First-principles data

With PBE, we obtain for Hf4Mn7Si6 (Im-3m) a maximum site-projected spin moment of 2.090 μB.
With PBE+U, we obtain for SrV2O4 (Cmc21) a maximum site-projected spin moment of 1.910 μB.
Calculations on manganous chloride (C2/m) with LDA yield a maximum site-projected spin moment of 4.472 μB.
Calculations on CdMnSe2 (P3m1) with HSE03 (remark: not the ground state) yield a maximum site-projected spin moment of 4.504 μB.
Calculations on CrFeCo4Ge2 (R-3m) with PBE yield a maximum site-projected spin moment of 2.803 μB.
Calculations on BiMn2ScO6 (R3) (-2.4% biaxial strain in the (0001) plane) with PBE yield a maximum site-projected spin moment of 4.006 μB, an elastic strain energy of 12.72 meV per atom and a mean biaxial stress (tension positive) of -7.062 GPa.
Calculations on CsCr3TaO9 (Pmn21) with r2SCAN yield a maximum site-projected spin moment of 2.370 μB.
Calculations on Co2WTeO8 (P2) with PBE yield a maximum site-projected spin moment of 2.589 μB.
Calculations on Ca3VO4 (Pm-3m) with HSE06 yield a maximum site-projected spin moment of 2.358 μB.
Calculations on BaLa2Ni2O7 (I4/mmm) with PBE+U yield a maximum site-projected spin moment of 1.480 μB.
With MS2, we obtain for an atomically thin sheet of copper difluoride a maximum site-projected spin moment of 0.782 μB.
Calculations on MnCoOS (Cm) with PBE+D2 yield a maximum site-projected spin moment of 3.614 μB.
Calculations on cubic SrVO3 (Pm-3m) with PBEsol (remark: doubtful) yield a maximum site-projected spin moment of 0.254 μB.
With PBE+U, we obtain for SrCo2Ti2O8 (R-3) a maximum site-projected spin moment of 0.000 μB.
Calculations on KSrNiO3 (Cmce) with PBE+U yield a maximum site-projected spin moment of 1.980 μB.
With optB88-vdW, we obtain for nickelous carbonate (R-3c) a maximum site-projected spin moment of 1.548 μB. As measured, it has an ordered moment of 1.9 μB (for Ni, at 4.5 K, by neutron diffraction, on a powder).